Calculated properties

HfSeH₂ (space group R3m) by vdW-DF2 => calculated Eg (direct) 1.231 eV
Sr4As2ClBr (space group P-1) by OFR2 => reciprocal of the direction-averaged inverse hole effective mass 0.373 m_0
Au4B4TeSSe6 (space group P1) by PET-OMAD-S (machine-learned potential) => isotropic shear modulus μ (Hill approximation) 30.66 GPa, Hill-averaged Young's modulus 78.84 GPa, Hill-averaged Poisson ratio 0.286, longitudinal sound velocity vl (polycrystalline) 3.521 km s⁻¹, transverse elastic wave velocity in the polycrystal 1.929 km s⁻¹, Debye temperature from elastic constants 242.3 K
Y₂PN₂ (space group I4/mmm) by MACE-MPA-0 (machine-learned potential) => average volume per atom 17.7 A^3/atom
HfAl₃C₂N₂ (space group C2/m), constrained to the HfMo₃C₂N₂ lattice by HISS => calculated band-gap energy 0.00 eV
HfSnO₄ (space group P4/nmm) by LAK => calculated Eg (direct) 2.292 eV
PtCu₂Al₄ (space group C2/m) by r2SCAN => average volume per atom 14.0 A^3/atom
CoNi₅Cu₄ (space group P4/mmm) by r2SCAN (remark: doubtful) => electron spin polarization in an energy window around EF -49.25 %
InAlAsSb (space group P4/mmm) by LDA => average volume per atom 22.3 A^3/atom
UNi₂P₂ (space group I4/mmm), +2.25% [110] uniaxial strain by rev-vdW-DF2 => electron spin polarization in an energy window around EF 43.81 %, maximum local spin moment 1.545 μB
Ta₂Re (space group I4/mmm), constrained to the Ta₂Cr lattice by MS-PBEl => DOS within ~0.2 eV of EF 0.327 states/eV per atom, mean carrier speed at the Fermi energy 8.451 10⁵ m/s
Cd₂Hg₃S₂Te₃ (space group Cm) by Stillinger-Weber (force field) => B0 49 GPa
Hf4Fe4Ir2Rh2AlIn3 (space group Fmm2) by r2SCAN => lattice parameter a 8.876 Å, unit-cell edge length b 8.894 Å, c 12.56 Å, mass density 12.72 g/cm^3, mean distance to the closest neighbouring atom 2.675 Å
Ti₃Cu₂In₃ (space group P-62m), -0.8% isotropic strain within the (0001) plane by r2SCAN => average volume per atom 17.1 A^3/atom
Na₂MnSnSe₄ (space group I-4), +2.4% [001] uniaxial strain, lateral dimensions fixed by PBEsol => calculated band-gap energy 0.82 eV
Ir2Co8NiPt (space group C2) by PET-OMat-S (machine-learned potential) => average volume per atom 12.1 A^3/atom
Ta6PdPt (space group Pm-3), +1.6% uniaxial strain along [111], other dimensions held by PBEsol+DMFT => largest persistent d-electron local moment in the paramagnet 0.021 μB, largest instantaneous d-electron local moment 0.885 μB, quasiparticle mass enhancement factor m*/mb 1.004
HfRuNi4 (space group F-43m) by PET-OMat-S (machine-learned potential) => lowest optical-branch frequency at the BZ center (negative for an imaginary mode) 96.58 cm^-1
FeCoNi₅ (space group R3m) by PET-OMat-S (machine-learned potential) => E_f -0.01 eV atom⁻¹
Pd2NiIn (space group P4/mmm) by PBEsol => longitudinal sound velocity vl (polycrystalline) 4.772 km s⁻¹, transverse elastic wave velocity in the polycrystal 2.296 km s⁻¹, Debye temperature from elastic constants 313.8 K
Ta₂SiSeTe (space group P3m1) by rev-vdW-DF2 => lowest optical-branch frequency at the BZ center (negative for an imaginary mode) 86.16 cm^-1
aluminium tetraoxycarbide (space group Cmc2₁), +2% isotropic strain within the (001) plane by HSE06 => lattice parameter a 5.848 Å, unit-cell edge length b 8.723 Å, c 8.941 Å, mass density 2.679 g/cm^3, mean distance to the closest neighbouring atom 1.812 Å, shortest C nearest-neighbour distance 1.914 Å; vs observed: Al4CO4 (Cmc21): a = 5.76, b = 8.537, c = 9.121 Å (diffraction, on the paper's own axes)
Fe₆PtGe (space group P4/mmm) by PET-OMat-S (machine-learned potential) => B0 138 GPa
ScTl₃C₃ (space group P6₃/mmc) by r2SCAN => DOS within ~0.4 eV of EF 0.193 states/eV per atom